Simulation summary

AuGaGeSe4 (space group I-4), neutral Ge-on-Se antisite, 35-atom cell / GLLB-SC / computed largest gap near E_F 0.836 eV / computed energy of the lowest unoccupied state relative to the highest occupied state 0.836 eV
HfSnS4 (space group P3m1), neutral Sn vacancy, 24-atom cell / PBE0 / computed largest gap near E_F 2.365 eV / computed energy of the lowest unoccupied state relative to the highest occupied state 2.365 eV
AlGa₅Sb₆ (space group P3m1) / r2SCAN meta-GGA / computed largest gap near E_F 0.496 eV / computed energy of the lowest unoccupied state relative to the highest occupied state 0.496 eV
LuF3 (space group P-3m1) / HSE06@PBE / computed largest gap near E_F 9.787 eV / computed energy of the lowest unoccupied state relative to the highest occupied state 9.787 eV
zinc-blende CdS (space group F4̄3m), magnesium atom occupying a cadmium lattice site (Mg_Cd), 1 in 16 / HSE06@PBE / computed largest gap near E_F 2.153 eV / computed energy of the lowest unoccupied state relative to the highest occupied state 2.153 eV; vs measured: undoped CdS (sphalerite, F-43m): band gap 2.42 eV (298 K)
Ga2PAs (space group R3m), Si substituting for P (site 1 of 2), 12.5% Si / r2SCAN meta-GGA / computed largest gap near E_F 1.300 eV / computed energy of the lowest unoccupied state relative to the highest occupied state 0.000 eV; vs measured: undoped Ga2PAs (alloy, F-43m): band gap 2.0 eV (300 K)
HgO₄S, gallium atom occupying a mercury lattice site (Ga_Hg) in a sheet, 1 in 4 / HSE06@PBE (remark: doubtful) / computed largest gap near E_F 1.881 eV
LiNOSi (space group Pca2₁), neutral antisite lithium on the silicon sublattice (Li_Si), 32-atom cell / PBE0@PBE / computed largest gap near E_F 4.863 eV / computed energy of the lowest unoccupied state relative to the highest occupied state 1.800 eV / net spin magnetisation per cell 3 μ_B / largest on-site spin moment 0.374 μ_B
ordered Cd₀.₇₅Zn₀.₂₅Se₀.₅Te₀.₅ (space group P3m1), neutral antisite tellurium on the selenium sublattice (Te_Se) (next to 3 Cd and 1 Zn), 32-atom cell / r2SCAN meta-GGA / computed largest gap near E_F 0.578 eV / computed energy of the lowest unoccupied state relative to the highest occupied state 0.578 eV
antifluorite K₂S, selenium atom occupying a sulfur lattice site (Se_S), 1 in 8 / HSE06@PBE / computed largest gap near E_F 3.172 eV / computed energy of the lowest unoccupied state relative to the highest occupied state 3.172 eV
ordered Sn₀.₅Ge₀.₅HfO₄ (space group Cmm2) / r²SCAN0 / computed largest gap near E_F 5.115 eV / computed energy of the lowest unoccupied state relative to the highest occupied state 5.115 eV
AlGa₂N₆Sc₃ (space group Cm), neutral gallium vacancy (V_Ga) (site 1 of 2), 36-atom cell / r2SCAN meta-GGA / computed largest gap near E_F 1.442 eV / computed energy of the lowest unoccupied state relative to the highest occupied state 0.438 eV
ordered Ga₁.₅Al₀.₅O₃ (space group Cm) / PBE+D3(BJ) / computed largest gap near E_F 2.658 eV / computed energy of the lowest unoccupied state relative to the highest occupied state 2.658 eV; vs measured: Ga1.5Al0.5O3 (alloy, monoclinic beta, C2/m): band gap 5.15 eV (film, XPS energy loss onset)
La₂O₇Ti₂ pyrochlore, cerium atom occupying a lanthanum lattice site (Ce_La), 1 in 8 / DFT (PBE) / computed largest gap near E_F 2.773 eV / computed energy of the lowest unoccupied state relative to the highest occupied state 0.000 eV; vs measured: undoped La2O7Ti2 (monoclinic perovskite, P21): band gap 3.8 eV
STeW (space group R3m), chlorine atom occupying a sulfur lattice site (Cl_S), 1 in 12 / PBE+D3(BJ) / computed largest gap near E_F 0.525 eV / computed energy of the lowest unoccupied state relative to the highest occupied state 0.000 eV
Ge7Si (space group P3m1) / B3LYP / computed largest gap near E_F 1.204 eV / computed energy of the lowest unoccupied state relative to the highest occupied state 1.204 eV